compound  symmetry  system  theory  remark  result  experiment
La2BaO2  P-3m1, no. 164  (01-12)-oriented surface  DFT (r2SCAN)  -  workfunction 2.45 eV  -
La5AsS4  I4/mmm  -  DFT-PBEsol  -  mean surface energy of the equilibrium morphology 0.655 J m-2; flatness of the Wulff polyhedron 1.01; elongation of the Wulff shape 1; equilibrium morphology sphericity 0.81; formation energy ΔEf for a 5 nm crystallite -1.947 eV atom⁻¹  -
Ba7YbW16O48  Cm  -  r2SCAN+U  -  formation energy -2.45 eV atom⁻¹  -
ordered CdTe0.25Se0.75  Pmm2, no. 25  tellurium-site germanium  the study of a defect (r2SCAN+rVV10, along one configuration coordinate)  -  total Huang-Rhys (HR) factor of the defect centre 270.9  -
Cu2YTe3  C2/m, no. 12  -  DFT-PBEsol  -  volume per atom 26.0 Å³ per atom  -
TaInSe2  P-6m2, no. 187  -  DFT-PBEsol  -  G 23 GPa; elastic modulus (E) 61 GPa  -
In7Pt4La3  C2/m, no. 12  (20-1)-oriented surface  r2SCAN+rVV10  -  workfunction 3.98 eV  -
beta-Mo2N  -  -  DFT (r2SCAN)  -  G 92 GPa; elastic modulus (E) 252 GPa  Mo2N (fcc, Fm-3m): Young's modulus = 401 GPa (film, nanoindentation)
ordered Hg0.5Cd0.5O  C2/m, no. 12  carriers: both  hybrid DFT (HSE06)  or more  HSE06 minimum direct CB1–CB2 splitting near the CBM 3 eV  -
Ni16FeCa2  R3m, no. 160  -  DFT (r2SCAN)  -  formation energy -0.06 eV atom⁻¹  -
Ba3SeO6  R-3, no. 148  -  r2SCAN+rVV10  -  volume per atom 15.6 Å³ per atom  -
Ga2TeSe2  Cc, no. 9  -  G₀W₀@r2SCAN (with r2SCAN's spin-orbit coupling added)  -  theoretical G0W0+SOC direct band gap 1.53 eV; theoretical offset of the smallest direct gap above the band gap in G0W0 with SOC 0.00 eV  -
orthorhombic perovskite GaLaO3  -  interstitial lithium atom  r2SCAN, against HSE06's band edges  -  defect donor level below the conduction band edge 0.17 eV; deepest defect energy level (above the VBM or below the CBM, whichever is closer) 0.17 eV  -
Pd2CaAsP  I4/mmm, no. 139  -  DFT (r2SCAN)  -  formation energy -0.82 eV atom⁻¹  -
1T-IrTe2  -  -  r2SCAN+rVV10  -  energy of exfoliation 47.7 meV/Å^2  -
AlSc3C3  Pmma, no. 51  -  r2SCAN+rVV10  -  density 3.23 g/cm^3; decomposition energy (negative if stable) 76 meV/atom; atomization energy per atom 6.21 eV atom⁻¹; N(EF) 0.26 per eV per atom  -
AuBa  Pnma, no. 62  -  DFT (r2SCAN)  -  volume per atom 33.5 Å³ per atom  volume = 32.83 Å³/atom (diffraction)
GaCdSm  P-62m, no. 189  -  hybrid DFT (HSE06)  4f levels left out  theoretical energy gap 0.00 eV  -
Y17Bi6SbO36  P1  (210) surface  DFT (r2SCAN)  perhaps lowered by a distortion  E_surf 0.99 J m-2  -
Re2Fe7  C2/m  -  DFT (r2SCAN)  -  largest site-resolved magnetic moment 2.63 Bohr magnetons; μ_0M_s 1.76 T; magnitude of the spin polarisation P at the Fermi energy 29 %; energy gain of the FM state over the most stable alternative spin configuration 55.6 meV per magnetic atom  -
As2O5  P41212  -  hybrid DFT (HSE06)  -  theoretical min. direct gap 3.72 eV; theoretical Eg^SOC 3.72 eV; density 4.45 g/cm^3; decomposition energy (negative if stable) -130 meV/atom  As2O5 (amorphous): density = 4.32 g/cm³ (298 K)
GdSb2O4I  P4/mmm, no. 123  -  DFT (r2SCAN)  -  incompressibility 76 GPa  -
Cd3Rh2Ti3  P4/mmm, no. 123  -  DFT (r2SCAN)  -  volume per atom 17.3 Å³ per atom  -
Ti4V7WO28  R3  -  DFT (r2SCAN)  -  G 37 GPa; elastic modulus (E) 93 GPa  -